Computed values

Calculations on YCI (C2/m) with r2SCAN+D3(BJ) yield a lattice constant a of 7.238 Å, a lattice constant b of 3.885 Å, a lattice constant c of 10.49 Å and a β of the conventional cell of 93.79 °. When it is measured, a = 7.217, b = 3.881, c = 10.435 Å (layered monoclinic C2/m, 300 K, x-ray powder diffraction, on the paper's own axes).
With PBEsol, we obtain for tin carbide (SnC) (I-4m2) (ε_biaxial = -1.5%, strain plane (001)) a lattice constant a of 3.502 Å and a lattice constant c of 5.125 Å.
With r2SCAN, we obtain for thallium lead iodide (TlPbI3) (Cmcm) a lattice constant a of 4.661 Å, a lattice constant b of 15.23 Å, a lattice constant c of 11.90 Å, a density of 6.228 g/cm³, a mean distance to the nearest neighbour of 3.284 Å and a shortest distance between two atoms of 3.222 Å. Experimentally, it has a = 4.625, b = 14.885, c = 11.857 Å (diffraction, on the paper's own axes) and a density of 6.6 g/cm³ (measured density).
With PBEsol, we obtain for a Ga atom occupying a Ge lattice site (6-fold site) in ordered Ge1.5Si1.5N4 (R-3m) (1 in every 6 substituted) a lattice constant a of 5.645 Å, a lattice constant c of 13.88 Å, a mean distance from the doped site to its 6 nearest neighbours of 2.005 Å and a change in volume per atom of 0.466 %.
With r2SCAN, we obtain for Cl substituting for O (next to 3 Cd and 1 Zn) in CdZnO2 (R3m) (1 in 14) a lattice constant a of 3.400 Å, a lattice constant c of 17.44 Å, a mean distance from the doped site to its 4 nearest neighbours of 2.530 Å and a change in volume per atom of 3.680 %.
With PBEsol, we obtain for a 2D form of NbSSe a lattice constant a of 3.360 Å and a height between the outermost atoms of 3.221 Å.
With r2SCAN, we obtain for ordered AlP0.75Sb0.25 (P1) a lattice constant a of 3.988 Å, a lattice constant b of 6.911 Å and a lattice constant c of 6.918 Å.
With PBE, we obtain for ZnCd2Te3 (P3m1) a lattice constant a of 4.578 Å and a lattice constant c of 11.26 Å.
With PBEsol, we obtain for Na2K2PCl (Pmn21) a lattice constant a of 4.842 Å, a lattice constant b of 8.039 Å, a lattice constant c of 8.682 Å, a density of 1.873 g/cm³, a mean distance to the nearest neighbour of 2.966 Å and a mean distance from P to its 9 nearest neighbours of 3.096 Å.
With PBEsol, we obtain for Cd2STe (R3m) a lattice constant a of 4.353 Å and a lattice constant c of 42.80 Å.
With PBE, we obtain for a (010)-oriented slab of SnPd (thickness ≈ 8 Å) a lattice constant a of 6.219 Å, a lattice constant b of 6.433 Å, a mean distance to the nearest neighbour of 2.685 Å and a height between the outermost atoms of 6.078 Å.
Calculations on zinc-blende Sn0.5Ge0.5 with PBEsol yield a lattice constant a of 6.109 Å, a density of 5.574 g/cm³, a mean distance to the nearest neighbour of 2.645 Å and a mean distance from Ge to its 4 nearest neighbours of 2.645 Å.
Calculations on a (110)-oriented slab of lithium (Li) (thickness ≈ 11 Å) with PBEsol yield a lattice constant a of 3.066 Å, a lattice constant b of 4.335 Å, a mean distance to the nearest neighbour of 3.018 Å and a height between the outermost atoms of 9.144 Å.
Calculations on F substituting for O in HfO2 (P42/nmc) (6.25% F) with PBE yield a lattice constant a of 3.606 Å, a lattice constant c of 5.203 Å, a mean distance from the doped site to its 2 nearest neighbours of 2.133 Å and a change in volume per atom of 0.482 %.
With PBE, we obtain for SnSiGe2 (P-4m2) a lattice constant a of 4.157 Å, a lattice constant c of 5.938 Å, a density of 4.726 g/cm³, a mean distance to the nearest neighbour of 2.515 Å and a mean distance from Ge to its 4 nearest neighbours of 2.557 Å.
With PBE, we obtain for Cd substituting for Cu in chalcopyrite CuGaTe2 (I-42d) (under +1.6% of biaxial strain in the (001) plane, 1 in 8) a lattice constant a of 6.193 Å, a lattice constant c of 12.21 Å, a mean distance from the doped site to its 4 nearest neighbours of 2.836 Å and a change in volume per atom of 2.162 %.
Calculations on Sn substituting for Sb in CsRbSb2O6 (Fm-3m) (25% Sn) with PBEsol yield a lattice constant a of 8.215 Å, a mean distance from the doped site to its 6 nearest neighbours of 2.108 Å and a change in volume per atom of 1.422 %.
With PBEsol, we obtain for LiCNS (P63mc) a lattice constant a of 4.164 Å and a lattice constant c of 10.80 Å.
With r2SCAN, we obtain for N substituting for O (next to 2 Si and 1 Ti) in TiGeSi2O8 (Immm) (1 in 24) a lattice constant a of 5.601 Å, a lattice constant b of 6.126 Å, a lattice constant c of 6.228 Å, a mean distance from the doped site to its 3 nearest neighbours of 1.887 Å and a change in volume per atom of 0.703 %.
With PBE, we obtain for ordered Mg0.5Zn0.5O (R3m) (+3% biaxial epitaxial strain on (0001), i.e. {111} referred to the cubic parent cell) a lattice constant a of 3.369 Å and a lattice constant c of 15.59 Å.
With PBE, we obtain for orthorhombic manganese phosphide (Pnma) a lattice constant a of 5.189 Å, a lattice constant b of 3.159 Å, a lattice constant c of 5.843 Å, a density of 5.957 g/cm³, a mean distance to the nearest neighbour of 2.262 Å and a shortest distance between two atoms of 2.262 Å. In experiments on MnP (Pnma), a = 5.251, b = 3.167, c = 5.91 Å (single crystal, 298 K, single-crystal X-ray diffraction, on the paper's own axes) and the density is 5.706 g/cm³ (X-ray).
With r2SCAN, we obtain for a Se atom occupying an As lattice site (next to 3 Al and 1 Ga) in AlGa2As2Sb (P3m1) (1 in every 8 substituted) a lattice constant a of 4.151 Å, a lattice constant c of 10.11 Å, a mean distance from the doped site to its 4 nearest neighbours of 2.598 Å and a change in volume per atom of 1.576 %.
Calculations on ZrSnN2Cl2 (C2/m) with PBE+D3(BJ) yield a lattice constant a of 18.91 Å, a lattice constant b of 3.503 Å, a lattice constant c of 6.338 Å, a density of 4.907 g/cm³, a mean distance to the nearest neighbour of 2.311 Å and a β of the conventional cell of 95.22 °.
Calculations on AlIn2PAs2 (Cm) with PBE yield a lattice constant a of 13.92 Å, a lattice constant b of 4.212 Å, a lattice constant c of 5.954 Å, a density of 4.597 g/cm³, a mean distance to the nearest neighbour of 2.486 Å and a β of the conventional cell of 115.2 °.